CoScO3 (space group Ibca)
functional: r2SCAN meta-GGA
atomic volume: 11.0 Å³/atom

Ti4Al2Bi (space group P4/nmm)
functional: DFT (PBEsol)
atomic volume: 17.4 Å³/atom

Cs2Cu2ThS4 (space group Pnnm), (110)-oriented surface
functional: r2SCAN meta-GGA
ionisation energy: 3.80 eV

CsMgAs (space group P4/nmm)
functional: r2SCAN meta-GGA
formation energy: -0.83 eV/atom

HgSb2O6 (space group P-31m)
functional: r²SCAN+D4
shear modulus G: 36 GPa
Young modulus: 99 GPa

calcium tungsten oxide (space group P2/c)
functional: r2SCAN meta-GGA
atomic volume: 12.7 Å³/atom
expt.: CaWO4 (I41/a): volume = 13.02 Å³/atom (298 K, diffraction)

Mg7PtMo16O56 (space group P1)
functional: HSE06 hybrid DFT
calculated energy gap: 3.21 eV

CsBaAu2Sb2 (space group P-3m1)
functional: r²SCAN+rVV10
magnetic moment per atom: 0.00 μB/atom

NaSnP (space group P63mc)
functional: HSE06 hybrid DFT
calculated lowest direct bandgap: 1.80 eV

RaTaO3 (space group Pm-3m), (211)-oriented surface
functional: r2SCAN meta-GGA
work function Φ: 2.55 eV

NbGa3 (space group I4/mmm), (112) surface
functional: r2SCAN meta-GGA
remark: on (112), with the saddle 0.53 eV below the gas
r2SCAN H2(g) dissociative chemisorption barrier: 0 eV

Zn3WO6 (space group I-42m)
functional: HSE06 hybrid DFT
calculated energy gap: 3.57 eV

Ta2RuPtAlSb (space group R3m)
functional: r2SCAN meta-GGA
formation energy: -0.57 eV/atom

germanium(IV) sulfide (space group P42/nmc)
functional: r²SCAN+D4
formation energy: -0.37 eV/atom
expt.: GeS2 (P21/c): formation enthalpy = -125 kJ/mol, or -0.431 eV per atom (at 298 K, by fluorine bomb calorimetry)

lithium selenogallate (space group Pna21)
functional: a learned potential, harmonic, on a structure that the potential relaxed and DFT didn't
lowest zone-center optical phonon frequency (MLIP, imaginary shown as negative): 53 1/cm
highest Γ-point phonon frequency without LO-TO splitting (machine-learning potential): 374 1/cm
phonon ω_min over cell-doubling q (ML potential, < 0 if imaginary): 42 1/cm
most negative phonon frequency (MLIP, 0 if no imaginary modes): 0 1/cm
phonon ω_max (MLIP): 389 1/cm
mean phonon frequency ⟨ω⟩ (MLIP): 205 1/cm

Ba3Pd(PF6)8 (space group Amm2)
functional: HSE06+D3
magnetic moment per atom: 0.00 μB/atom

Ba4Au2WO6 (space group P-3m1)
functional: r2SCAN meta-GGA
low-frequency dielectric constant: 20.1

CsDySe2 (space group R-3m)
functional: r²SCAN+rVV10
atomic volume: 31.8 Å³/atom

spinel CdAl2O4 (space group Fd-3m)
functional: HSE06 hybrid DFT
calculated lowest direct bandgap: 4.49 eV
calculated fundamental gap including spin–orbit effects: 4.49 eV

CsRh10Al8Te2 (space group P4/mmm)
functional: DFT (PBEsol)
shear modulus G: 60 GPa
Young modulus: 148 GPa

Ba2Nb7O10 (space group I4/mmm)
functional: r²SCAN, with faces that a learned potential relaxed and DFT didn't
nanoparticle formation energy ΔE_f at a size of 5 nm, using slab models relaxed only with a machine-learned interatomic potential: -2.392 eV/atom

AmN (space group Fm-3m)
functional: r2SCAN meta-GGA
calculated energy gap: 0.00 eV

X2-thulium oxyorthosilicate
functional: HSE06 hybrid DFT
formation energy: -3.56 eV/atom

Ba4Ge2O (space group P21/m)
functional: r²SCAN+rVV10
magnetic moment per atom: 0.00 μB/atom

Ca4Ni3O10 (space group P21/c)
functional: r2SCAN meta-GGA
mass density: 4.38 g/cm³
energy relative to the most stable decomposition products: 28 meV per atom
crystal binding energy relative to isolated atoms: 5.03 eV/atom

BaSi4O9 (space group Ama2)
functional: r2SCAN meta-GGA
atomic volume: 14.8 Å³/atom

Ca2TiO4 (space group Pbca)
functional: r2SCAN meta-GGA
calculated energy gap: 2.81 eV

emplectite BiCuS2, (102)-oriented surface
functional: r²SCAN+D4
surface energy γ: 0.51 J/m^2

Mn2C (space group I41/amd)
functional: r2SCAN meta-GGA
mass density: 5.83 g/cm³
energy relative to the most stable decomposition products: 74 meV per atom
crystal binding energy relative to isolated atoms: 4.69 eV/atom
electronic DOS g(E_F): 0.16 per eV per atom

Sr5Nb14O28 (space group P-6)
functional: r2SCAN meta-GGA
weighted surface energy of the Wulff shape: 0.71 J/m^2
Wulff area ratio A_{hkl}/A_total for the dominant form: 58 %
Wulff shape flatness: 2.88
particle elongation (Gibbs–Wulff construction): 1
sphericity of the Wulff shape: 0.76
formation energy at a particle size of 5 nm: -2.661 eV/atom

Zn5SbO7F (space group Cm)
functional: HSE06 hybrid DFT
formation energy: -1.61 eV/atom

Pt14CuGe (space group C2/m), NM calculation
functional: r2SCAN meta-GGA
formation energy: -0.08 eV/atom